DFT results

HSE06 run on Sn₂In₃AgSe₈ [R3m] finished: bandgap calculated with spin–orbit coupling (SOC) = 0.00 eV
r2SCAN run on Ga₄ZnPt₃Sr₂ [P4̄m2] finished: reflectance at 450 nm = 61 %, reflectance at 550 nm = 62 %, reflectance at 633 nm = 65 %, reflectance at 650 nm = 65 %
r2SCAN+rVV10 run on Pd₂Ca₃Sr [C2/m] finished: E_form = -0.46 eV per atom
r2SCAN+rVV10 run on Cs6SrCl8 [R-3] finished: volume per atom = 37.9 Å3/atom
r2SCAN run on Y3ScPd12 [P4/mmm] finished: ε′(633 nm) = 19, imaginary dielectric function ε2(633 nm) = 15
r2SCAN run on Ca2InIrO6 [P21/c] finished: elastic constant C11 = 229 GPa, elastic constant C12 = 130 GPa, elastic constant C13 = 110 GPa, elastic constant C22 = 272 GPa, elastic constant C23 = 115 GPa, elastic constant C33 = 253 GPa
r2SCAN run on AlMn₆V₅ [Immm] finished: minimum vanadium–manganese bond distance d_min = 2.55 Å, minimum manganese–aluminum bond distance d_min = 2.61 Å
r2SCAN+rVV10 run on Ca3Te2 [R-3m] finished: ωp = 1.76 eV, vF,rms = 4.06 ×10⁵ m/s, product of resistivity and mean free path = 69.3 ×10⁻¹⁶ Ω m², smallest principal plasma frequency = 0.56 eV, max. plasma freq. = 2.11 eV, best-axis ρλ = 47.8 ×10⁻¹⁶ Ω m²
r2SCAN run on GaMg₂SbN₄ [Pmn2₁] finished: modulus of rigidity = 74.5 GPa, modulus of elasticity = 191 GPa, Poisson ratio = 0.28, crystallographic density Dx = 4.79 g/cm³, K = 143 GPa, universal anisotropy index A^U = 0.14
r2SCAN+rVV10 run on C₁₃H₁₁BrN₂O [P1̄] finished: elastic constant C24 = 0.4 GPa, elastic constant C25 = 0.2 GPa, elastic constant C26 = -0.1 GPa, elastic constant C34 = -0.4 GPa, elastic constant C35 = -5.5 GPa, elastic constant C36 = 0.5 GPa
r2SCAN run on PtNiY₂Si₄ [Amm2] finished: E_form = -0.95 eV per atom
HSE06 run on CoBaO₂Br [Cmcm] finished: calculated band-gap energy = 3.68 eV
r2SCAN shifted to the HSE06 gap run on NpLaSrO₆ [P3̄1c] finished: absorption threshold for vertical transitions at α = 1 μm⁻¹ = 3.42 eV, calculated absorption onset relative to the band gap = 0.42 eV, absorption threshold for vertical transitions at α = 10 μm⁻¹ = 4.17 eV, 589 nm absorption coefficient due to k-conserving transitions = 0.00 per μm, η_max of an ideal 0.5 μm thick solar cell (direct transitions only) = 1.9 %
r2SCAN run on AgLa₂Ca [Immm] finished: La 5d orbital occupancy per atom = 2.6, centre of gravity of the occupied La 5d states with respect to the Fermi energy = -0.88 eV, La 4f orbital occupancy per atom = 0.1, centre of gravity of the occupied La 4f states with respect to the Fermi energy = -0.67 eV, Ag 4d orbital occupancy per atom = 9.8, centre of gravity of the occupied Ag 4d states with respect to the Fermi energy = -4.95 eV
r2SCAN run on Sn₂Pd₃Ge [P2₁/m] finished: volume per atom = 18.4 Å3/atom
r2SCAN+rVV10 run on ZnKSbTe₃ [P2₁/m] finished: zz component of the K electric-field-gradient tensor in its principal axis system = -0.24 ×10²¹ V/m², asymmetry parameter η of the K EFG tensor = 0.60, absolute value of the nuclear quadrupole coupling constant of potassium = 0.347 MHz, highest-frequency K NQR line = 0.183 MHz, zz component of the Zn electric-field-gradient tensor in its principal axis system = -1.11 ×10²¹ V/m², asymmetry parameter η of the Zn EFG tensor = 0.27
r2SCAN run on SnNbHf [I4mm] finished: Hf 5d orbital occupancy per atom = 3.0, centre of gravity of the occupied Hf 5d states with respect to the Fermi energy = -1.97 eV, Nb 4d orbital occupancy per atom = 4.4, centre of gravity of the occupied Nb 4d states with respect to the Fermi energy = -1.70 eV, Sn 5s orbital occupancy per atom = 1.2, centre of gravity of the occupied Sn 5s states with respect to the Fermi energy = -8.19 eV
r2SCAN run on RhCeAs [Pnma] finished: volume per atom = 20.3 Å3/atom; vs experiment: volume = 19.92 Å³/atom (diffraction)
r2SCAN run on NiCa₃Sr [Pm3̄m] finished: imaginary dielectric function ε2 (interband only) at 3 eV = 2.9, imaginary dielectric function ε2 (interband only) at 5 eV = 1.4
r2SCAN+rVV10 run on TlCuOsCl6 [C2] finished: total magnetic moment per atom = 0.22 Bohr magnetons per atom
r2SCAN+rVV10 run on NpInI₄ [C2/c] finished: magnetization = 0.18 T
r2SCAN+rVV10 run on UAcPb₂S₆ [R3] finished: E_hull = 95 meV per atom, cohesive energy per atom = 4.84 eV per atom, crystallographic density Dx = 6.20 g/cm³, formation energy with SOC = -1.348 eV per atom
r2SCAN shifted to the HSE06 gap run on Zn₂SrP₂ [I4/mmm] finished: n⊥c (λ = 589 nm) = 3.42, refractive index n in the crystallographic c direction at λ = 589 nm = 3.71
HSE06 run on LiNaKPS₄ [I4̄] finished: calculated smallest direct gap = 3.81 eV, bandgap calculated with spin–orbit coupling (SOC) = 3.79 eV